DFT results

PBEsol gives orthorhombic caesium peroxide in Immm, #71 (+2% strain applied along the [001] axis) a calculated smallest direct gap of 1.786 eV.
LAK predicts that rhombohedral GaB3P2Sb2 in R3m, #160 has a calculated smallest direct gap of 0.965 eV.
LDA predicts that orthorhombic WMo3S8 in Pmm2, #25 has a calculated smallest direct gap of 1.410 eV.
HSE06@PBE predicts that thortveitite-type In2Ge2O7 in C2/m (-1.6% uniaxial strain along [100]) has a calculated smallest direct gap of 3.512 eV. Experiment gives unstrained In2Ge2O7 (C2/m) a band gap of 4.43 eV.
PBE predicts that orthorhombic SnSi3O8 in Cmmm, #65 (+2% (001) biaxial strain, out-of-plane dimension fixed) has a calculated smallest direct gap of 2.677 eV.
HSE06 predicts that AlN in Fm-3m (-4.5% biaxial strain in the (110) plane, other dimensions held) has a calculated smallest direct gap of 8.187 eV. Measurements on AlN (F-43m) find a smallest direct gap of 5.93 eV (film, spectroscopic ellipsometry).
PBE0@PBE predicts that cubic barium zirconium oxide in Pm-3m, #221 (P = 6 GPa) has a calculated smallest direct gap of 6.002 eV. Experiment gives BaZrO3 (cubic perovskite, Pm-3m) at ambient pressure a smallest direct gap of 4.86 eV (UV-visible transmittance).
PW91 predicts that cubic Cs2TlLaCl6 in Fm-3m, #225 has a calculated smallest direct gap of 3.878 eV.